Computed values

Compound; Symmetry; System; Theory; Remark; Result; experiment
SiGe5N8; Pm; -; PBEsol; doubtful; formation energy from the elements -0.4 eV atom⁻¹; -
magnetite (ferrosoferric oxide); -; (001) biaxial strain, ε = +1.2%; PBE; not the ground state; "D_calc 4.940 g cm⁻³; mean nearest-neighbor separation 1.974 Å; minimum first-shell coordination distance d_min of Fe 1.941 Å; longest Fe bond length in the first coordination shell 2.098 Å; out-of-plane strain ε⊥ for the (001) orientation -1.600 %"; unstrained Fe3O4 (Fd-3m): density 5.2 g/cm³ (293 K)
In7P; P-6m2; -; TPSS; doubtful; average DOS within approximately ±0.2 eV of the Fermi level 0.512 states/eV per atom; -
Li2TaNbO6; R-3; (0001) biaxial strain, ε∥ = +1.6%, ε⊥ = 0; HSE06@PBE; -; computed lowest direct band-gap energy E_dir 4.846 eV; -
cubic zinc(II) sulfide; -; (001) biaxial strain, ε∥ = +2.4%, ε⊥ = 0; PBE; -; "hole effective mass (harmonic mean over directions) 0.363 m₀; energy difference ΔE with respect to the unstrained lattice 10.56 meV/atom; average in-plane stress (tensile positive) 3.297 GPa"; unstrained ZnS (zincblende, F-43m): hole mass 0.59 m_e (300 K)
AsSbSeTe2; R3m; -; GW (G0W0@PBE); doubtful: the step to a band edge, which was taken from another method's bands, may not hold here; computed lowest direct band-gap energy E_dir 0.272 eV; -
Sn9Si; R3m; -; PET-OMAD-S (machine-learned potential); -; formation energy from the elements 0.1 eV atom⁻¹; -
MgO; Fm-3m; +3% biaxial strain in the (001) plane; GW (G0W0@PBE); -; computed electronic band gap 6.7 eV; unstrained MgO (magnesia, Fm-3m): band gap 7.8 eV
CoNi3Si4; Pmc2_1; (001) biaxial strain, ε = +2.4%; PBE; -; "longest Si bond length in the first coordination shell 2.662 Å; out-of-plane strain ε⊥ for the (001) orientation -2.259 %"; -
GeBi2Te4; -; isolated sheet, +1.6% in-plane uniaxial strain perpendicular to the shortest lattice vector, other dimensions fixed; PET-MAD-S 1.6 (machine-learned potential); -; "energy difference ΔE with respect to the unstrained lattice 1.365 meV/atom; uniaxial membrane stress (negative in compression) 1.167 N/m"; -
Sc2H3P3O9; P6_3/m; (0001) biaxial strain, ε = -0.75%; PBE; -; "unit-cell parameter a 8.480 Å; c lattice constant 7.814 Å; D_calc 2.251 g cm⁻³; mean nearest-neighbor separation 1.551 Å; minimum first-shell coordination distance d_min of Sc 2.026 Å; longest Sc bond length in the first coordination shell 2.217 Å"; unstrained Sc2H3P3O9 (P63/m): a = 8.306, c = 7.697 Å (293 K, diffraction)
Ga3AlAs2Bi2; Cm; in the unit cell of Ga3AlAs2Sb2; HSE06; doubtful: the step to a band edge, which was taken from another method's bands, may not hold here; computed electronic band gap 0.0 eV; -
CoNiZn2O4; C2/m; -; r2SCAN; -; largest atomic spin magnetic moment 2.660 μ_B; -
V3ReS6Se2; P3m1; in the unit cell of Mo3ReS6Se2; vdW-DF-cx; -; magnetic moment per atom 0.1 Bohr magnetons per atom; -
rock-salt strontium telluride; Fm-3m; -; r2SCAN; -; "ε∞ (isotropic average) 5.449; long-wavelength refractive index n∞ averaged over polarisation directions 2.334; linear birefringence (e-ray index minus o-ray index) 0.000"; refractive index 2.408 (at 589 nm)
Hf3Ti5Si8; Pmm2; at 20 gigapascals; r2SCAN; -; average DOS within approximately ±0.4 eV of the Fermi level 0.431 states/eV per atom; -